* monoclinic Zr2HfN3 (P2/m): MACE-MPA-0 (machine-learned potential) mean atomic volume 12 A^3/atom
* FePO4 (Cmcm), +2% biaxial strain in the (001) plane: DFT (PBE) mean atomic volume 12 A^3/atom; vs expt.: unstrained FePO4 (P3121): volume 13.66 Å³/atom (293 K, diffraction)
* NiAs-type SnCu (P63/mmc), at 6 GPa: DFT (PBEsol) mean atomic volume 17 A^3/atom; vs expt.: SnCu (P63/mmc) at ambient pressure: volume 19.33 Å³/atom (diffraction)
* tetragonal ordered AlP0.5Sb0.5 (P-4m2), ε_[100] = -2.4%, uniaxial: DFT (PBE) mean atomic volume 25 A^3/atom
* monoclinic ordered Mg0.5Zn0.5SiN2 (P21), biaxially strained by -0.75% in the (001) plane: DFT (PBEsol) mean atomic volume 10 A^3/atom
* rhombohedral ordered GaP0.5Sb0.5 (R3m): MACE-MPA-0 (machine-learned potential) mean atomic volume 25 A^3/atom
* zinc-blende InP (F-43m), -3% biaxial strain in the (001) plane: RPBE mean atomic volume 26 A^3/atom; vs expt.: unstrained InP (F-43m): volume 25.27 Å³/atom (diffraction)
* hexagonal diamond elemental tin, biaxially strained by -1% in the (11-20) plane: PET-OMat-S (machine-learned potential) mean atomic volume 36 A^3/atom; vs expt.: unstrained Sn (I41/amd): volume 27.06 Å³/atom (298 K, diffraction)
* tetragonal Tl6Sb5Bi (P-4m2), ε_[100] = -1%, uniaxial: SevenNet-0 (machine-learned potential) mean atomic volume 40 A^3/atom
* CoCu2Ag3In6 (P2/m): PET-OMat-S (machine-learned potential) mean atomic volume 21 A^3/atom
* orthorhombic lead dichloride: r2SCAN meta-GGA mean atomic volume 27 A^3/atom; vs expt.: volume 25.91 Å³/atom (diffraction)
* monoclinic ordered HgSe0.4Te0.6 (C2), biaxially strained by +3% in the (001) plane: Stillinger-Weber (force field) mean atomic volume 32 A^3/atom
* tetragonal SnCu2PAs (P4mm): PET-OMat-S (machine-learned potential) mean atomic volume 20 A^3/atom
* 2H-stannic sulfide: PBE+D3(BJ) mean atomic volume 23 A^3/atom
* rhombohedral ordered Sn0.5Ge0.5Te (R-3m): PET-OMAD-S (machine-learned potential) mean atomic volume 28 A^3/atom
* orthorhombic W2V (Fmmm), biaxially strained by -1.6% in the (001) plane: MACE-MPA-0 (machine-learned potential) mean atomic volume 15 A^3/atom